Task: estimate the DFT-PBEsol result for ordered Si0.5Sn0.5 (P-3m1).
Answer: incompressibility 56 GPa

Q: What does DFT-PBE give for a two-dimensional (2D) nanosheet of TiPt2S2Se4 (+1% uniaxial strain along a shortest lattice vector) (remark: doubtful)?
A: The VBM depth below vacuum is 5.58 eV.

Q: What does DFT (r2SCAN) give for Ba2ScMn3O7 (Pmmm)?
A: The computed lowest unoccupied minus highest occupied band energy on the Brillouin-zone sampling grid (can exceed the band gap, 0 if smaller than 0.1 eV) is 0.00 eV.

Task: estimate the DFT-PBE result for TlAlO2 (Fd-3m).
Answer: mean atomic volume 16.6 Å^3/atom
In experiments on TlAlO2 (R-3m), the volume is 14.90 Å³/atom (diffraction).

Q: What does DFT-PBEsol give for Li4CaSe2I2 (P4/mmm) (on the lattice of Li4SrSe2I2)?
A: The computed direct band gap is 2.417 eV.

Q: What does RPBE give for PbSb2O6-type SrSb2O6 (P-31m) (-2.4% biaxial strain in the (0001) plane)?
A: The strain energy Es is 14.65 meV per atom and the average of the two in-plane principal stresses (tension taken as positive) is -6.222 GPa.

Task: estimate the SevenNet-0 (machine-learned potential) result for HfRhSi (P-62m).
Answer: mean atomic volume 15.9 Å^3/atom

Task: estimate the revPBE result for TiTaNbN3 (C2/c) (remark: doubtful: it includes the strain energy of another functional's geometry).
Answer: total-energy difference E − E(ordered Imm2) -7.238 meV per atom

Q: What does DFT-PBEsol give for ordered Mg1.5Zn1.5Ga2N4 (C2)?
A: The mean atomic volume is 11.7 Å^3/atom.

Q: What does PBEsol0 give for ordered In0.25Al0.75P (P3m1) (+3% biaxial strain in the (11-20) plane, other dimensions held)?
A: The computed direct band gap is 2.778 eV.

Q: What does DFT-PBEsol give for CsRbMgSe2 (P-4m2)?
A: The Debye characteristic temperature from elastic data is 162.1 K.

Q: What does PBE+D3(BJ) give for AgBiSe2 (P3m1)?
A: The ρ_calc is 6.401 g cm⁻³, the mean distance to the closest neighbouring atom is 2.675 Å, the length of lattice vector a is 4.760 Å, the lattice parameter c is 6.278 Å and the mean bond length between the Ag site and its 3 nearest neighbours is 2.745 Å.
In experiments on AgBiSe2 (P-3m1), the density is 7.95 g/cm³ (300 K, X-ray density).

Q: What does PET-OMat-S (machine-learned potential) give for ordered In0.75Ga0.25Te0.5Se0.5 (F222) (+1.5% biaxial strain in the (100) plane)?
A: The mean atomic volume is 31.3 Å^3/atom.

Task: estimate the DFT-PBEsol result for La3ScAl2O9 (Cmmm).
Answer: mean atomic volume 11.5 Å^3/atom

Q: What does DFT-PBE give for rock-salt ZrAs (+1.5% biaxial strain in the (001) plane)?
A: The mean atomic volume is 20.9 Å^3/atom.
In experiments on unstrained ZrAs (P63/mmc), the volume is 20.16 Å³/atom (diffraction).

Task: estimate the DFT (r2SCAN) result for Ba2YCu3O8 (P4/mmm).
Answer: length of lattice vector a 3.880 Å, lattice parameter c 11.42 Å, ρ_calc 6.586 g cm⁻³, mean distance to the closest neighbouring atom 2.103 Å, smallest first-neighbour distance of oxygen 1.940 Å and maximum first-shell bond length around oxygen 2.008 Å

Task: estimate the DFT-PBEsol result for wurtzite CdSe.
Answer: computed bandgap energy 0.54 eV
In experiments on it, the band gap is 1.75 eV (hexagonal).

Q: What does DFT-PBEsol give for AgCrSe2 (R3m) (spins ferromagnetic)?
A: The formation energy from the elements is -0.30 eV atom⁻¹.

Q: What does DFT-PBE give for CsPbSnBr5 (Fmmm)?
A: The formation energy from the elements is -1.21 eV atom⁻¹.

Q: What does DFT-PBE give for ordered Si0.875Ge0.125 (P-43m)?
A: The mean atomic volume is 20.9 Å^3/atom.

Q: What does PBEsol+U give for GdYBi2 (R-3m) (on the lattice of GdYSb2) (remark: doubtful)?
A: The density of states within about 0.2 eV of the Fermi energy is 0.162 states/eV per atom and the spin polarization around the Fermi energy is 6.62 %.

Task: estimate the MACE-MPA-0 (machine-learned potential) result for TiGeSi2N4O2 (P1) (-2.4% uniaxial strain along [010]).
Answer: strain energy Es 3.598 meV per atom and uniaxial stress (+ tensile, − compressive) -3.518 GPa

Q: What does DFT-PBE give for Ta7WC6Si2 (Cm)?
A: The computed bandgap energy is 0.00 eV.

Task: estimate the SCAN result for Co2NiGe6 (P-3m1).
Answer: density of states within about 0.2 eV of the Fermi energy 0.266 states/eV per atom